Computed values

Calculations on Ti5Al3 [I4/mcm, no. 140] with r2SCAN yield an average volume per atom of 16.8 Å^3/atom.
With HSE06+D3, we obtain for BiSb3S6 [P21/m] an average volume per atom of 23.1 Å^3/atom.
Measurements on TiSe (P63/mmc) find a volume of 17.06 Å³/atom (diffraction). With PBEsol, we obtain for TiSe [P63/mmc] an average volume per atom of 16.5 Å^3/atom.
With r2SCAN, we obtain for Ni12Pt2Si7 [P-6] an average volume per atom of 11.5 Å^3/atom.
With r²SCAN+rVV10, we obtain for mercury pyroantimonate pyrochlore an average volume per atom of 12.7 Å^3/atom.
With r2SCAN, we obtain for Zr10MnBi5 [I422] an average volume per atom of 22.9 Å^3/atom.
Calculations on Cs4OBr2 [I4/mmm, no. 139] with r2SCAN yield an average volume per atom of 43.2 Å^3/atom.
Calculations on SrCu3Ga2 [Cmcm, no. 63] with r2SCAN yield an average volume per atom of 17.6 Å^3/atom.
When Na2Ti2Si2O9 (Pbcn) is measured, the volume is 11.04 Å³/atom (diffraction). With r2SCAN, we obtain for ramsayite (Na2Ti2Si2O9) an average volume per atom of 11.0 Å^3/atom.
Calculations on SrRu2B2 [Fddd] with r2SCAN yield an average volume per atom of 15.2 Å^3/atom.
When LiBeN (P21/c) is measured, the volume is 8.58 Å³/atom (diffraction). Calculations on LiBeN [P2_1/c, no. 14] with r²SCAN+rVV10 yield an average volume per atom of 8.3 Å^3/atom.
With HSE06, we obtain for Cu2CdGeTe2S2 [C2, no. 5] an average volume per atom of 24.2 Å^3/atom.
With r2SCAN, we obtain for La6CoPb2 [Amm2, no. 38] an average volume per atom of 31.9 Å^3/atom.
With r²SCANh, we obtain for orthorhombic ZnSnN2 [Pna21] an average volume per atom of 13.4 Å^3/atom.
With HSE06+D3, we obtain for In4Sb3P [Pmm2, no. 25] an average volume per atom of 31.0 Å^3/atom.
Calculations on Pb2CdO2Br2 [C2/m, no. 12] with r²SCAN+rVV10 yield an average volume per atom of 22.9 Å^3/atom.